First-principles data

* Cu3Sn (P63/mmc): DFT (LDA) theoretical electronic band gap 0.00 eV [lab value: Cu3Sn (Cmcm): band gap 0 eV (metallic, no gap)]
* ZrTiCoPd (P4mm), (110) surface plane, slab thickness = 6.3 Å: hybrid DFT (HSE06) theoretical electronic band gap 0.00 eV
* La2Ni2Ga (Cmmm), (100) surface plane, slab thickness = 5.9 Å: DFT-PBEsol theoretical electronic band gap 0.00 eV
* Sc2Se3 (P2_1/m), (100) surface plane, slab thickness = 13.0 Å: hybrid DFT (HSE06) theoretical electronic band gap 1.78 eV [lab value: bulk Sc2Se3 (Fddd): band gap 2.13 eV]
* LiCaTlSn (F-43m): hybrid DFT (HSE06) theoretical electronic band gap 0.21 eV
* ZrPbO4 (I41/a), (110) surface, 3.7 Å film: hybrid DFT (HSE06) theoretical electronic band gap 2.46 eV
* Mg2CuNiGe2, (010) film, about 12 Å thick ({001} on the underlying tetragonal axes): mBEEF theoretical electronic band gap 0.00 eV
* GaSiP (Cm): hybrid DFT (HSE06) theoretical electronic band gap 1.65 eV
* MnCr2WO8 (Cmmm), (100) surface, 9.5 Å film: DFT (r2SCAN) (remark: not the ground state) theoretical electronic band gap 0.00 eV
* stannite Cu2HgGeS4: hybrid DFT (HSE06) theoretical electronic band gap 1.13 eV [lab value: Cu2HgGeS4 (high-temperature orthorhombic, Pmn21): band gap 1.6 eV]
* PdTeI (P4_2/mmc), (001) surface plane, slab thickness = 8.4 Å: WC theoretical electronic band gap 0.00 eV
* hexagonal close-packed Sn, (0001) surface plane, slab thickness = 10.7 Å: hybrid DFT (HSE06) theoretical electronic band gap 0.00 eV [lab value: bulk Sn (α (gray tin)): band gap 0.0 eV]
* TiAuZn2 (P4/mmm): PBEsol+DMFT theoretical electronic band gap 0.00 eV
* YPd2Ga (Pnma): HISS theoretical electronic band gap 0.00 eV
* Al4PAs2Sb (I-42m), (100) surface, 11.5 Å film: hybrid DFT (HSE06) theoretical electronic band gap 0.85 eV
* Mo2P (I4/mcm): DFT (r2SCAN) theoretical electronic band gap 0.00 eV
* NaAg2Cl3 (I4/mmm), (100) surface plane, slab thickness = 7.8 Å: hybrid DFT (HSE06) theoretical electronic band gap 3.18 eV
* ZrPdSb (Pnma): r²SCAN+SOC theoretical electronic band gap 0.00 eV
* NiSi (Pmmn): TM theoretical electronic band gap 0.00 eV [lab value: NiSi (Pnma): band gap 0 eV (metallic, no gap)]
* Ca2ScPd3 (P4/mmm), (101) surface plane, slab thickness = 9.6 Å: BEEF-vdW theoretical electronic band gap 0.00 eV
* Sc2Al3SiGe (Cm): hybrid DFT (HSE06) theoretical electronic band gap 0.00 eV
* TiCoNi4Al4 (Cm), (010) surface plane, slab thickness = 8.1 Å: hybrid DFT (HSE06) theoretical electronic band gap 0.00 eV
* Ga2SiGeO6 (P31m): M05 theoretical electronic band gap 5.59 eV
* Sb2Te3Se2 (Cm): GW (G₀W₀@r²SCAN) (remark: doubtful) theoretical electronic band gap 0.47 eV